ZnTiTa₂O₈ (space group P2, no. 3)
functional: HSE06
computed smallest direct band-gap energy Eg,dir: 4.56 eV

HoTe₃ (space group Cmcm, no. 63)
functional: r²SCAN+D3
shear elastic modulus: 26 GPa
E: 65 GPa

BaMg₂ (space group P6₃/mmc, no. 194)
functional: r²SCAN+rVV10
atomic volume: 33.4 Å³/atom
experiment: volume = 34.16 Å³/atom (diffraction)

CrSbO₄ (space group Cmmm, no. 65)
functional: r²SCAN+U
formation enthalpy: -1.99 eV/atom

TiCo4Ge3 (space group P4/mmm)
functional: r2SCAN
net magnetic moment μ: 0.49 μB per atom

ilmenite MgSnO₃, titanium-for-tin substitution (TiSn)
functional: the study of a defect (r²SCAN, against HSE06's band edges, with one trapped carrier's self-interaction removed)
defect formation energy at mid-gap under the most favorable growth conditions: 0.31 eV

Mn₂Os(CN)₆(10-10) (space group P-31m, no. 162)
functional: r2SCAN
specific surface energy: 0.26 J/m^2

BeGeN₂ (space group Pna2₁, no. 33)
functional: HSE06
computed bandgap: 5.03 eV
experiment: BeGeN2 (Pmc21): band gap = 4.9 eV (powder, diffuse reflectance)

Mg₅CdS₆ (space group C2/m, no. 12)
functional: the study of doping limits (r²SCAN+rVV10, against HSE06's band edges)
n-type pinning energy below the CBM: 0.62 eV
p-type doping limit relative to the valence band maximum: -0.08 eV
minimum of the electron and hole doping limits: -0.08 eV

chalcopyrite MgSiP2 (space group I-42d)
functional: HSE06
net magnetic moment μ: 0.00 μB per atom

BiSc₃S₆ (space group C2/c, no. 15)
functional: r²SCAN+D4
net magnetic moment μ: 0.00 μB per atom

Ti16NiSi31 (space group C2)
functional: r2SCAN
net magnetic moment μ: 0.00 μB per atom